With DFT-r2SCAN, we obtain for Cs2BiGaI6 (Fm-3m) a mean atomic volume of 47 A^3/atom. Calculations on Na5VO4(SO4) (P21) with DFT-r2SCAN yield a mean atomic volume of 15 A^3/atom. With DFT-r2SCAN, we obtain for TaWB6 (P6_3/mmc) a crystal density of 9.42 g/cc, a cohesive energy (E_coh) of 7.03 eV per atom and a DOS at EF of 0.19 per eV per atom. Calculations on K3Fe4Cl12 (P1) with r²SCAN+U+rVV10 yield a mean atomic volume of 24 A^3/atom. Calculations on Li2PtAl (F-43m) with DFT-r2SCAN yield a net magnetic moment μ of 0.0 Bohr magnetons per atom. With G0W0 from r²SCAN, we obtain for MgF2·3H2O (C2/m) a G0W0-corrected r2SCAN minimum direct band gap of 10.34 eV and an Eg,dir − Eg (G0W0 on r2SCAN) of 0.14 eV. Calculations on ThNi3Pd2 (Cmmm) with DFT-r2SCAN yield an enthalpy of formation of -0.5 eV per atom. Calculations on CoF4 (cobalt tetrafluoride) (I4_1md) with r²SCAN+U yield a computed direct gap Eg^dir of 1.41 eV. Calculations on MoCl3 (R-3) with r²SCAN+rVV10 yield a computed direct gap Eg^dir of 2.46 eV. Calculations on NiFe2OsO6 (R3) with DFT-r2SCAN yield a net magnetic moment μ of 0.0 Bohr magnetons per atom. With DFT-PBE, we obtain for Cu2GeSe3 (P3) a net magnetic moment μ of 0.0 Bohr magnetons per atom. Calculations on Er2RhPt (P4/mmm) with DFT-PBE yield an enthalpy of formation of -1.1 eV per atom. With DFT-HSE06, we obtain for LiNbF6 (lithium hexafluoroniobate) (R-3) a computed direct gap Eg^dir of 7.65 eV. Calculations on TlAsO2 (C2/c) with HSE06+D3 yield a computed electronic band gap of 2.5 eV. As measured, Li3N (P6/mmm) has a volume of 11.36 Å³/atom (diffraction). With DFT-HSE06, we obtain for cubic lithium nitride a mean atomic volume of 8 A^3/atom. Calculations on Al2Se2S (Imm2) with r²SCAN+rVV10 yield a net magnetic moment μ of 0.0 Bohr magnetons per atom.